Simulation summary

crystal & space group & experimental value & method & computed band gap [eV] \\
\hline
magnesium molybdate & F-43m, #216 & MgMoO4 (C2/m): optical gap = 4.97 eV (the energy at which the edge's Urbach tails converge, from 100 to 500 K, by optical absorption, on a single crystal) & HSE & 6.0 \\